DFT results

stannite Cu2ZnSiTe4 (space group I-42m), +2.4% biaxial strain in the (001) plane, other dimensions held by OFR2 → calculated lowest direct band-gap energy E_dir 0.236 eV [expt.: unstrained Cu2ZnSiTe4 (tetragonal, I-42m): band gap 1.47 eV]
orthorhombic Sn1 Te4 Ti1 (space group #36), lattice fixed to that of HfSnTe4 by HSE06 → calculated lowest direct band-gap energy E_dir 0.766 eV
monoclinic Bi2Te3 (dibismuth tritelluride) (space group #12) by HSE06+D3(BJ) → calculated lowest direct band-gap energy E_dir 1.035 eV [expt.: Bi2Te3 (R-3m): smallest direct gap 0.18 eV]
tetragonal N4 Pb2 Ti1 Zr1 (space group #99), lattice fixed to that of Ba2ZrTiN4 by PBEsol → calculated lowest direct band-gap energy E_dir 0.423 eV
Mg2TaN3 (space group C2/c), +1.5% uniaxial strain along [010], other dimensions held by MS2 → calculated lowest direct band-gap energy E_dir 2.625 eV
monoclinic Ge1 Mg2 O8 Si1 Zn2 (space group #8), 12 GPa by HSE06@PBE → calculated lowest direct band-gap energy E_dir 4.134 eV
rhombohedral CoCl3 (cobaltic chloride) (space group #148) by HSE06 → calculated lowest direct band-gap energy E_dir 3.437 eV
Pb5Sn2Te7 (space group Immm), Immm order with 29% unlike pairs by r2SCAN → calculated lowest direct band-gap energy E_dir 0.734 eV
rhombohedral Ca1 Cl6 Li2 Mg1 (space group #146) by HSE06 → calculated lowest direct band-gap energy E_dir 7.059 eV, hole effective mass (harmonic mean over directions) 1.237 m₀
In6AlPSb6 (space group Imm2) by HSE06 → calculated lowest direct band-gap energy E_dir 0.299 eV
rhombohedral C3H12GaN (space group #160) by r2SCAN+D3(BJ) → calculated lowest direct band-gap energy E_dir 6.179 eV
monoclinic Mg6 S5 Te1 (space group #5) by r2SCAN → calculated lowest direct band-gap energy E_dir 3.205 eV
C18H10Cl2O2S2 (space group P-1), -2.4% uniaxial strain along [100] by HISS → calculated lowest direct band-gap energy E_dir 2.223 eV [expt.: unstrained C18H10Cl2O2S2 (P-1): optical gap 2.08 eV (295 K, optical spectroscopy)]
monoclinic Au1 Bi3 O6 (space group #10) by r2SCAN0 → calculated lowest direct band-gap energy E_dir 3.315 eV
rhombohedral As7 Ga6 In1 (space group #146) by PBEsol → calculated lowest direct band-gap energy E_dir 0.271 eV
hexagonal strontium nickelate, biaxially strained by +1.6% in the (11-20) plane by r2SCAN → calculated lowest direct band-gap energy E_dir 1.846 eV
rhombohedral ZnO (zinc monoxide) (space group #160), lattice fixed to that of MgO by HSE06 → calculated lowest direct band-gap energy E_dir 2.481 eV [expt.: unstrained ZnO (adamantine, P63mc): band gap 3.3 eV (300 K)]
Pb6CdSnS8 (space group P2/m) by r2SCAN → calculated lowest direct band-gap energy E_dir 0.336 eV
monoclinic Au3 C6 Cs1 K2 (space group #12) by DD-r2SCANH → calculated lowest direct band-gap energy E_dir 4.028 eV
monoclinic C10H10Br6IN2P (space group #12), 3 GPa by GW (G₀W₀@r2SCAN) → calculated lowest direct band-gap energy E_dir 2.289 eV
MgCdZn2S4 (space group I-42m) by HSE06 → calculated lowest direct band-gap energy E_dir 3.192 eV, hole effective mass (harmonic mean over directions) 0.476 m₀
cubic Ag15 Cl3 P4 S16 (space group #220), +3% biaxial (110) strain at constant perpendicular cell length by HSE06 → calculated lowest direct band-gap energy E_dir 2.421 eV, strain-induced change in total energy 12.18 meV/atom, average in-plane stress (tensile positive) 2.701 GPa
AgGaS2 (space group P3m1) by B3LYP → calculated lowest direct band-gap energy E_dir 2.440 eV [expt.: AgGaS2 (I-42d): band gap 2.76 eV (298 K)]
trigonal Al1 Ga7 S8 (space group #156) by rSCAN → calculated lowest direct band-gap energy E_dir 2.210 eV
InSbS3 (space group Cmc21), on the lattice of InSbSe3 by PBEsol0 → calculated lowest direct band-gap energy E_dir 2.350 eV
triclinic C10H6S2 (space group #2) by HSE06+D3 → calculated lowest direct band-gap energy E_dir 3.367 eV
monoclinic K4 Pt2 Se1 Te3 (space group #8), biaxially strained by +1.6% in the (100) plane by HSE06 → calculated lowest direct band-gap energy E_dir 1.831 eV
rhombohedral Al6 In1 P7 (space group #160), +2% strain applied along the [11-20] axis by TPSSh → calculated lowest direct band-gap energy E_dir 2.670 eV
monoclinic GeBr4 (tetrabromogermane) (space group #15) by HSE06+D3 → calculated lowest direct band-gap energy E_dir 4.455 eV
tetragonal CS2 (carbon bisulfide) (space group #136), 6 GPa by evGW0@r2SCAN → calculated lowest direct band-gap energy E_dir 4.151 eV
C3F6 (space group P-1), at 2 GPa by HSE06+D3(BJ) → calculated lowest direct band-gap energy E_dir 6.719 eV
wolframite-type scandium orthotantalate, -2.4% strain applied along the [010] axis by HSE06 → calculated lowest direct band-gap energy E_dir 5.731 eV